Calculated properties

Within HSEsol, a (11-20) slab of ordered Sn0.25Si0.75 [P3m1] (hydrogen-terminated film, 6.0 Å thick) is found to have a theoretical bandgap energy of 2.68 eV.

Within PET-OMat-S (machine-learned potential), zinc-blende boron phosphide is found to have an atomic volume of 11.7 Å3/atom. When it is measured, the volume is 11.68 Å³/atom (diffraction).

D023 ZrAl3 [I4/mmm] was studied in DFT (PBE) (remark: doubtful: it includes the strain energy of another functional's geometry), where its E_form equals -0.49 eV atom⁻¹. Experiment gives it a formation enthalpy of -206 kJ/mol (at 298 K, by solution calorimetry).

Within PBE+D3(BJ), the point defect Hg_{Ga} (site 2 of 4) in ordered GaTe0.25Se0.75 [P3m1] (1/16 substitution) is found to have a lattice parameter a of 3.831 Å, a lattice parameter c of 16.33 Å, an average bond length at the dopant site (4 nearest neighbors) of 2.773 Å and a ΔV_atom/V_atom of 0.099 %.

tetragonal PbTiO3 [P4mm] was studied in HSE06 hybrid DFT, where its theoretical bandgap energy equals 3.26 eV.

A (010) slab of TiPtSi2 [Pmc2_1] (slab thickness = 14.0 Å) was studied in DFT-LDA, where its work function equals 5.01 eV.

The point defect Cl_{N} (next to 3 Mo and 3 Ta) in TaWMoN3 [P3m1] (1/12 substitution) was studied in DFT (PBE), where its electronic density of states near the Fermi level (within about 0.4 eV) equals 0.348 states/eV per atom.

HfZrSiGeO8 [I-4m2] was studied in MACE-MPA-0+D3(BJ) (machine-learned potential), where its C44 equals 84.24 GPa, its highest Γ-point phonon frequency of the simulation cell equals 938.2 cm⁻¹, its energy of mixing ΔE_mix (reference states: HfZrSi2O8 and HfZrGe2O8, both in space group I-4m2) equals 4.374 meV atom⁻¹, its ν_H equals 0.316, its longitudinal sound velocity v_l (polycrystalline) equals 7.360 km s⁻¹ and its v_t (polycrystal) equals 3.814 km s⁻¹.

A thin film exposing the (111) face of ThTl3 (~11 Å thick) was studied in DFT (PBEsol), where its work function equals 3.76 eV.

The point defect Ag_{Zn} in Cd3ZnS3Se [Pm] (1/4 substitution) was studied in SCAN (remark: doubtful: it includes the strain energy of another functional's geometry), where its substitution energy equals 2.43 eV.

Within PBE+rVV10L, a sheet of ε-GaTe [P-6m2] (2 layers) is found to have a theoretical lowest direct band-gap energy E_dir of 1.262 eV. In the lab, GaTe (P63/mmc) shows a smallest direct gap of 1.45 eV (film, optical transmission).

Within PET-OMat-S (machine-learned potential), MnP-type platinum monogermanide [Pnma] is found to have an atomic volume of 16.8 Å3/atom. Experiment gives PtGe (Pnma) a volume of 16.08 Å³/atom (diffraction).

Within HSE06 hybrid DFT, Pb2NiWO6 [Fm-3m] is found to have a maximum site-projected spin moment of 1.744 μB.

Within WC, a thin film exposing the (0001) face of Au2Ag (~14 Å thick ({111} of the parent cubic lattice), outermost Au replaced by Pd) is found to have an electronic density of states near the Fermi level (within about 0.2 eV) of 0.458 states/eV per atom.

Within r2SCAN meta-GGA, the point defect F_{O} (next to 2 Ru and 1 W) in RuWO5 [Amm2] (20% F substitution) is found to have an electronic density of states near the Fermi level (within about 0.4 eV) of 0.324 states/eV per atom.

Within DFT (PBE), the neutral point defect V_{N} in Al2NP [R3m] (28-atom supercell, referenced to the pure elements) is found to have a defect formation enthalpy ΔH_f of 3.24 eV.

The (100) surface of Ba2TiMnSb4 [I-4m2] (11.1 Å film) was studied in PET-OMat-S (machine-learned potential), where its E_surf equals 0.61 J/m².

The neutral point defect Sb_{S} in BiSbSTe2 [R3m] (supercell size: 35 atoms) was studied in PBE+D3(BJ), where its average outward displacement of the defect's nearest neighbors equals 0.098 Å and its largest displacement magnitude among host-lattice atoms equals 0.155 Å.

A (11-20) slab of InGa2PAs2 [P3m1] (slab thickness = 8.1 Å) was studied in PBE+D3(BJ), where its CBM depth below vacuum equals 3.91 eV.

A (100) slab of PtNiSi2 [Pmn2_1] (slab thickness = 7.0 Å) was studied in r2SCAN meta-GGA, where its electronic density of states near the Fermi level (within about 0.2 eV) equals 0.405 states/eV per atom.

Within DFT-LDA, the point defect Se_{S} (site 2 of 2) in 4H-zinc sulphide (1/16 substitution) is found to have a theoretical largest E_g near the Fermi energy of 2.052 eV and a theoretical energy separation between the highest filled and lowest empty states of 2.052 eV. When undoped ZnS (4H, P63mc) is measured, the band gap is 3.85 eV.

HfSn2GeO8 [Immm] was studied in TPSS, where its theoretical bandgap energy equals 1.62 eV.

The neutral point defect V_{F} in lithium fluoride (LiF) [I4/mmm] (biaxial ε_∥ = +0.5% on (001), 32 atoms/cell) was studied in DFT-LDA, where its theoretical largest E_g near the Fermi energy equals 5.990 eV and its theoretical energy separation between the highest filled and lowest empty states equals 1.008 eV. Experimentally, undoped LiF (NaCl structure, Fm-3m) has a band gap of 13.6 eV.

The point defect Se_{N} (site 2 of 4) in In5GaN6 [Pmm2] (1/12 substitution) was studied in DFT (PBE), where its substitution energy equals 0.38 eV.

Within DFT (PBE), the point defect Si_{In} (next to 3 P and 1 Sb) in In4PAsSb2 [R3m] (25% Si doping, -0.5% biaxial strain in the (0001) plane) is found to have a lattice parameter a of 4.471 Å, a lattice parameter c of 42.40 Å, an average bond length at the dopant site (4 nearest neighbors) of 2.611 Å and a ΔV_atom/V_atom of -4.260 %.

The point defect Sb_{Se} (site 3 of 3) in ordered CdSe0.5Te0.5 [Cm] (16.7% Sb substitution) was studied in r2SCAN meta-GGA (remark: doubtful), where its net spin magnetisation per cell equals 0.252 μB and its maximum site-projected spin moment equals 0.058 μB.

A (110) slab of B2 CoFe [Pm-3m] (slab thickness = 5.9 Å) was studied in vdW-DF, where its E_surf equals 2.40 J/m².

Within HSE06@PBE, a (100) slab of alpha-LiSiNO (slab thickness = 5.2 Å) is found to have a theoretical bandgap energy of 4.75 eV.

Within DFT (PBEsol), Y5Ru2 [C2/c] is found to have an atomic volume of 24.9 Å3/atom.

A (001) slab of diamond-cubic germanium [Fd-3m] (hydrogen-terminated film, 7.1 Å thick) was studied in DFT (PBE), where its theoretical bandgap energy equals 1.51 eV.

A (001) slab of LaMnSi2 [Cmcm] (slab thickness = 6.0 Å) was studied in r2SCAN+rVV10, where its work function equals 3.53 eV.

Within DFT-LDA, a neutral Br interstitial in AgScBr4 [R-3m] (24-atom cell) is found to have an electronic density of states near the Fermi level (within about 0.4 eV) of 0.794 states/eV per atom.